## γ-TeO2 (P212121), +1.5% biaxial strain in the (001) plane
PBE results
volume: 17 Å³ per atom
experimental value: unstrained TeO2 (P212121): volume 15.23 Å³/atom (diffraction)

## Mg2SSe (Cm)
SCAN results
computed band gap: 3.6 eV